DFT results

Ti₂Al₃Co₃ [R-3m, rhombohedral] by BEEF-vdW => volume 13 Å³/atom
wurtzite gallium arsenide [P6₃mc, hexagonal], (11-20) biaxial strain, ε = -1.5% by GFN1-xTB (tight binding) => volume 24 Å³/atom; vs experiment: unstrained GaAs (F-43m): volume 22.59 Å³/atom (diffraction)
K₂AgYb₃S₆ [C2/m, monoclinic] by SevenNet-l3i5 (machine-learned potential) (remark: doubtful: it relaxed to a cell whose proportions differ from the given one's by over 8%) => volume 25 Å³/atom
Ti₃Co₄Cu [R-3m, rhombohedral] by AM05 => volume 12 Å³/atom
PdNiSn4 [P4/mmm] by r2SCAN => volume 21 Å³/atom
TaAl₈ [I4/mmm, tetragonal] by HISS+SOC => volume 16 Å³/atom
KMgBiI6 [P312] by r2SCAN => volume 44 Å³/atom
Ce₂Ir₃PdSi₄ [P-4m2, tetragonal] by r2SCAN (remark: doubtful) => volume 17 Å³/atom
WSSe [R3m, rhombohedral] by r2SCAN+D3(BJ) => volume 19 Å³/atom
ZnCdHg₃S₂Te₃ [Pm, monoclinic], (001) biaxial strain, ε = -1% by r2SCAN => volume 30 Å³/atom
Ir₃NiSi₂ [P-4m2, tetragonal] by MACE-MPA-0 (machine-learned potential) => volume 14 Å³/atom
Sc₆Bi₂SbS₃ [C2/m, monoclinic] by r2SCAN => volume 22 Å³/atom